At the Boltzmann equation in r²SCAN level, tetragonal ZnSi₇P₂ in P4̄m2 (temperature: 300, grain: 20) shows a κl,avg (300 K, phonon BTE, r2SCAN) of 35.32 W/(m·K), a mean relative spectral width of the phonon modes at room temperature from Boltzmann transport theory at the r²SCAN level of 0.46 % and a r2SCAN orientationally averaged lattice thermal conductivity κ_lat for 20 nm grains at room temperature of 7.57 W/(m·K).

At the Boltzmann equation in r²SCAN level, tetragonal Be₃Sn₂P₄Se in I4̄m2 (temperature: 300, grain: 20) shows a κl,avg (300 K, phonon BTE, r2SCAN) of 33.86 W/(m·K), a smallest eigenvalue of the κL tensor at room temperature (r2SCAN-BTE) of 17.25 W/(m·K), a κL,max/κL,min at room temperature (r2SCAN, BTE) of 2.44, a mean relative spectral width of the phonon modes at room temperature from Boltzmann transport theory at the r²SCAN level of 0.44 %, an off-diagonal share of the lattice thermal conductivity at room temperature from r2SCAN Boltzmann transport of 0.32 % and a r2SCAN orientationally averaged lattice thermal conductivity κ_lat for 20 nm grains at room temperature of 6.32 W/(m·K).

At the Boltzmann equation in r²SCAN level, cubic Si₃(BO₃)₄ in I4̄3d (temperature: 300) shows a κl,avg (300 K, phonon BTE, r2SCAN) of 1.34 W/(m·K), a minimum over directions of the r2SCAN lattice thermal conductivity (LTC) at room temperature of 1.30 W/(m·K), a κL,max/κL,min at room temperature (r2SCAN, BTE) of 1.00, a mean relative spectral width of the phonon modes at room temperature from Boltzmann transport theory at the r²SCAN level of 5.03 % and an off-diagonal share of the lattice thermal conductivity at room temperature from r2SCAN Boltzmann transport of 42.68 %.

At the Boltzmann equation in r²SCAN level, Ge2Se in Cmmm (temperature: 300) (remark: without scattering by electrons) shows a κl,avg (300 K, phonon BTE, r2SCAN) of 7.83 W/(m·K), a minimum over directions of the r2SCAN lattice thermal conductivity (LTC) at room temperature of 4.23 W/(m·K) and a ratio of the largest to the smallest principal lattice thermal conductivity at room temperature calculated with r2SCAN of 3.2.

According to Boltzmann equation in r²SCAN, LiCoO2 in Fd-3m (temperature: 300) has a κl,avg (300 K, phonon BTE, r2SCAN) of 17.36 W/(m·K), a minimum over directions of the r2SCAN lattice thermal conductivity (LTC) at room temperature of 17.4 W/(m·K), a κL,max/κL,min at room temperature (r2SCAN, BTE) of 1.00, a mean relative spectral width of the phonon modes at room temperature from Boltzmann transport theory at the r²SCAN level of 1.30 % and an off-diagonal share of the lattice thermal conductivity at room temperature from r2SCAN Boltzmann transport of 3.00 %. In the lab, LiCoO2 (R-3m) shows a thermal conductivity of 4 W/(m K) (polycrystal, 280 K, steady-state).

According to Boltzmann equation in r²SCAN, rhombohedral ordered Ga₀.₅Al₀.₅N in R3m (temperature: 300, grain: 20) has a κl,avg (300 K, phonon BTE, r2SCAN) of 125.44 W/(m·K), a smallest eigenvalue of the κL tensor at room temperature (r2SCAN-BTE) of 77.14 W/(m·K), a κL,max/κL,min at room temperature (r2SCAN, BTE) of 1.94, a mean relative spectral width of the phonon modes at room temperature from Boltzmann transport theory at the r²SCAN level of 0.22 %, an off-diagonal share of the lattice thermal conductivity at room temperature from r2SCAN Boltzmann transport of 1.11 % and a r2SCAN orientationally averaged lattice thermal conductivity κ_lat for 20 nm grains at room temperature of 18.0 W/(m·K).

At the Boltzmann equation in r²SCAN+rVV10 level, Cs3TaTe4 in Pnma (temperature: 300) shows a κl,avg (300 K, phonon BTE, r2SCAN) of 0.17 W/(m·K), a smallest eigenvalue of the κL tensor at room temperature (r2SCAN-BTE) of 0.16 W/(m·K), a κL,max/κL,min at room temperature (r2SCAN, BTE) of 1.10, a mode-averaged phonon linewidth normalized by frequency at room temperature in r2SCAN with van der Waals corrections of 6.8 % and a relative coherence contribution to the lattice thermal conductivity at room temperature (dispersion-corrected r2SCAN) of 60 %.

At the Boltzmann equation in r²SCAN level, monoclinic Pd₃SnO₈ in P2/m (temperature: 300) shows a κl,avg (300 K, phonon BTE, r2SCAN) of 42.28 W/(m·K), a minimum over directions of the r2SCAN lattice thermal conductivity (LTC) at room temperature of 12.17 W/(m·K), a ratio of the largest to the smallest principal lattice thermal conductivity at room temperature calculated with r2SCAN of 6.7, a mean relative phonon linewidth at room temperature (r2SCAN) of 0.4 % and an off-diagonal share of the lattice thermal conductivity at room temperature from r2SCAN Boltzmann transport of 0.45 %.